Calculated properties

antifluorite Li2Te (space group Fm-3m) by DFT-PBEsol → lowest optical phonon at the zone centre (negative if imaginary) 259.0 cm⁻¹, mean electronic relative permittivity 5.069, long-wavelength refractive index (mean over directions) 2.251, birefringence (extraordinary less ordinary index) 0.000
TlSrSCl (space group R3m) by r²SCAN+rVV10 → volume 30.3 Å³/atom
AgIrSc₂ (space group P4/mmm) by DFT-PBEsol → formation energy -0.67 eV/atom
Sc₄ZnP₄S (space group R3m) by vdW-DF2 → volume 26.2 Å³/atom
Zr₃N₂ (space group R3̄c) by hybrid DFT (HSE06) → formation energy -1.52 eV/atom
Au₂TlNaTe₂ (space group P3̄m1) by DFT (r2SCAN) → formation energy -0.43 eV/atom
AlGaIn₃Sb₅ (space group Imm2) by DFT (r2SCAN) → hole mass (harmonic mean over directions) 0.062 m_e
Ca₃SeC₃ (space group Cmmm), +1.5% strain along [010], no Poisson relaxation by DFT-PBEsol (remark: without LO-TO splitting) → highest zone-center phonon frequency 1653 cm-1
Mg2GaPN4 (space group Pmn21), -1.6% biaxial strain in the (001) plane by AK13 → mean electronic relative permittivity 4.047, long-wavelength refractive index (mean over directions) 2.012
BaSrBi2O2Se3 (space group Cm) by rSCAN (remark: doubtful: it includes the strain energy of another functional's geometry) → formation energy -1.70 eV/atom
InPtV₆ (space group Pm3̄) by DFT-PBEsol → Poisson's ratio (Hill average) 0.313, longitudinal speed of sound in a polycrystal 5.888 km/s, transverse speed of sound in a polycrystal 3.075 km/s, elastic Debye temperature 424.5 K
B2 CoGa (space group Pm-3m) by DFT (LDA) → volume 11.1 Å³/atom; vs measured: volume = 11.98 Å³/atom (diffraction)